Simulation summary

Task: estimate the DFT-r2SCAN result for NiGeTe in Pca21.
Answer: net magnetization 0.00 μ_B/atom

Task: estimate the DFT-r2SCAN result for LuNiGa$_2$ intermetallic in #63.
Answer: cell volume per atom 16.2 Å^3/atom

Task: estimate the DFT-r2SCAN result for magnesium indium sulfide (MgIn$_2$S$_4$) in #82.
Answer: calculated bandgap energy 2.47 eV

In experiments on MnFe2O4 (spinel, Fd-3m), the ordered moment is 4.6 μB (for Mn, 4.2 K, tetrahedral A-site average, about 81% Mn, rest Fe, neutron diffraction) and the saturation magnetisation is 0.52 T.
Task: estimate the r2SCAN+U result for manganese iron oxide (MnFe$_2$O$_4$) in #12 (remark: the magnetic order is undecided).
Answer: largest atom-resolved magnetic moment 4.17 μ_B, saturation magnetization 0.38 T and magnetic energy difference ΔE = E$_{other}$ − E$_{FM}$ (lowest-energy other order) -215.9 meV per magnetic atom

Q: What does r2SCAN+D4 give for TaSbO3 in P-1?
A: The calculated density is 6.34 g/cm³ and the E$_{hull}$ (compound itself excluded from the hull) is 157 meV atom⁻¹.

Experiment gives NaOsO3 (Pnma) a band gap of 0.1 eV (extrapolated to 0 K, by optical conductivity).
Task: estimate the r2SCAN+rVV10 result for sodium osmium oxide (NaOsO$_3$) in #148.
Answer: calculated bandgap energy 1.03 eV

Task: estimate the DFT-r2SCAN result for B$_2$HfO$_6$Sr in #163.
Answer: net magnetization 0.00 μ_B/atom

Q: What does DFT-HSE06 give for O$_5$Si$_2$Sn in #15?
A: The calculated bandgap energy is 4.58 eV.

Task: estimate the DFT-r2SCAN result for anti-Ruddlesden-Popper Ca4Sb2O in I4/mmm.
Answer: calculated density 3.90 g/cm³, E$_{hull}$ (compound itself excluded from the hull) -86 meV atom⁻¹ and cohesive energy 4.18 eV atom⁻¹

Q: What does r2SCAN+rVV10 give for tantalum tungsten selenide (Ta$_5$WSe$_3$) in #59?
A: The electronic density of states at the Fermi level N(E$_F$) is 0.742 per eV per atom.

Q: What does DFT-r2SCAN give for LaUOF5 in P-6m2?
A: The net magnetization is 0.00 μ_B/atom.

Q: What does PBEsol+DMFT at 600 K, paramagnetic give for FeMoO4 in Cmmm (double counting: following, kelvin: 600)?
A: The maximum single-axis long-lived local moment of the paramagnetic phase from DMFT is 4.6 μ_B and the maximum DMFT instantaneous local moment √⟨m_z²⟩ is 4.68 μ_B.

Task: estimate the r2SCAN+rVV10 result for AsMn$_5$Te$_8$ in #156.
Answer: cell volume per atom 25.9 Å^3/atom

Experimentally, TlGaTe2 (I4/mcm) has a band gap of 0.84 eV (thermal gap from electrical transport).
Task: estimate the DFT-HSE06 result for thallium gallium telluride (TlGaTe$_2$) in #140.
Answer: calculated bandgap energy 0.92 eV

Task: estimate the DFT-r2SCAN result for europium zirconium niobium oxide (Eu$_2$ZrNb$_2$O$_{10}$) in #15.
Answer: formation energy -3.26 eV atom⁻¹

Task: estimate the DFT-HSE06 result for C$_2$Mn$_3$N$_4$O in #164.
Answer: calculated E$_g$^dir 3.69 eV